Within PBEsol, Sc<sub>2</sub>O<sub>3</sub> (space group No. 12) is found to have a calculated density of 3.862 g cm⁻³, a mean nearest-neighbor separation of 2.024 Å, a length of lattice vector a of 11.78 Å, a lattice constant b of 3.137 Å, a c lattice constant of 6.720 Å and a conventional unit-cell parameter β of 107.3 °. In experiments on Sc2O3 (cubic, Ia-3), the density is 3.905 g/cm³.
La2Al2I (space group P63/mmc) was studied in PBE, where its calculated density equals 5.135 g cm⁻³, its mean nearest-neighbor separation equals 3.000 Å, its length of lattice vector a equals 4.398 Å, its c lattice constant equals 17.71 Å and its average distance from the Al site to its 3 nearest neighbors equals 2.548 Å. As measured, it has a = 4.372, c = 17.605 Å.
Within PBEsol, TlGaCr<sub>4</sub>C<sub>2</sub> (space group No. 187) is found to have a calculated density of 8.960 g cm⁻³, a mean nearest-neighbor separation of 2.155 Å, a length of lattice vector a of 2.928 Å, a c lattice constant of 12.63 Å and an average distance from the Tl site to its 12 nearest neighbors of 2.903 Å.
Within PBEsol, D022 Al<sub>3</sub>V is found to have a calculated density of 3.779 g cm⁻³, a mean nearest-neighbor separation of 2.649 Å, a length of lattice vector a of 3.746 Å, a c lattice constant of 8.262 Å and an average distance from the V site to its 12 nearest neighbors of 2.742 Å. In the lab, it shows a = 3.78, c = 8.321 Å (D022).